First-principles data

Crystal & Symmetry & System & observed & Functional & Calculated band gap [eV] \\
\hline
cubic B$_4$PN$_3$ & P-43m & - & - & PBEsol & 1.52 \\
tetragonal ordered ZrGe$_{0.5}$Si$_{0.5}$O$_4$ & I-4 & - & - & HSE06@PBE & 6.03 \\
hexagonal InS & P6$_3$/mmc & atomically thin sheet, 1 layer & bulk InS (β, orthorhombic, Pnnm): band gap = 2.07 eV (indirect) & PBE0@PBE & 3.33 \\
monoclinic ordered ZnS$_{0.5}$Se$_{0.5}$ & Cm & - & - & PBE & 1.34 \\
cubic ZnCa$_3$F$_8$ & Pm-3m & - & - & HSE06@PBE & 7.44 \\
orthorhombic NbAlO$_4$ & Cmmm & - & - & LDA & 1.40 \\
orthorhombic Zn$_2$MgO$_3$(010) & Imm2 & 9.7 Å film & Zn2MgO3 (alloy, P63mc): band gap = 3.99 eV (film, optical transmission) & HSE06@PBE & 3.51 \\
wurtzite ZnS(10-10) & P6$_3$mc & 10.0 Å film & bulk ZnS (2H, P63mc): band gap = 3.91 eV (2 K, gap at Gamma) & HSE06@PBE & 3.35 \\
orthorhombic NiFeB(110) & Fmmm & 3.6 Å film & - & PBEsol & 0.00 \\
tetragonal Co$_2$FeMnLa$_4$Si$_4$ & I-42m & - & - & r²SCAN & 0.00 \\
sphalerite-type CdTe & - & - & band gap = 1.44 eV (β, 300 K) & MS2 & 0.91 \\
hexagonal TaS & P-6m2 & - & - & PW91 & 0.00 \\
GaAlN2 & P3m1 & (11-20) surface, 6.3 Å film & - & PBEsol & 2.20 \\
monoclinic Ga$_2$S$_3$(010) & Cc & 13.1 Å film & bulk Ga2S3 (α, monoclinic, Cc): optical gap = 3.44 eV & HSE06@PBE & 2.73 \\
monoclinic ordered Hf$_{0.75}$Zr$_{0.25}$SSe & Pm & atomically thin sheet, 2 layers & - & LDA & 0.44 \\
La4CuPtO8 & Cmmm & - & - & revTPSS & 0.00 \\